According to r²SCAN, the (100) facet of orthorhombic IrSbTe (space group Pca2_1) (12.8 Å film) has a computed smallest direct gap of 0.498 eV.
At the LDA level, the (11-20) facet of wurtzite SiGe (7.9 Å film, hydrogen-capped) shows a computed smallest direct gap of 2.194 eV.
According to PBE+D3, the (100) facet of orthorhombic PbSnOF2 (space group Pmmn) (15.9 Å film) has a computed smallest direct gap of 2.452 eV.
According to r²SCAN, a 2D form of rhombohedral CdP2SnS6 (space group R-3) (1 layer) has a computed smallest direct gap of 2.429 eV.
In experiments on bulk InN (wurtzite, P63mc), the band gap is 0.7 eV (298 K, approximate). According to r2SCAN+D4, the (001) surface of rock-salt InN (space group Fm-3m) (18.6 Å film) (remark: doubtful: the gap is so narrow that the bands may be crossed or inverted) has a computed smallest direct gap of 0.965 eV.
As measured, Al0.5In0.5P (alloy, F-43m) has a smallest direct gap of 2.61 eV (film, 6e+17 carriers per cm³, p-type cladding layer in laser structure, photoreflectance). According to rSCAN, trigonal InAlP2 (space group P3m1) has a computed smallest direct gap of 2.083 eV.
According to WC, gamma-LiAlO2 has a computed smallest direct gap of 4.507 eV.
At the PBE+D3(BJ) level, a 2D form of CdI2-type HfS2 (2 layers) shows a computed smallest direct gap of 2.015 eV.
Experiment gives MgGeN2 (Pna21) a band gap of 4.28 eV (film, optical transmittance). According to HSE06@PBE, the (11-20) facet of trigonal MgGeN2 (space group P3m1) (9.7 Å film) has a computed smallest direct gap of 1.856 eV.
When HGaO2 (Pnma) is measured, the band gap is 4.9 eV (nanostructure, UV-vis absorption). According to GGA-PBE, the (010) facet of diaspore-type HGaO2 (7.4 Å film) has a computed smallest direct gap of 2.616 eV.
According to HSEsol, the (11-20) facet of trigonal Al3PAs2 (space group P3m1) (6.0 Å film) has a computed smallest direct gap of 1.058 eV.
At the rVV10 level, a 2D form of rhombohedral SnCdSSe (space group R3m) (1 layer) shows a computed smallest direct gap of 0.972 eV.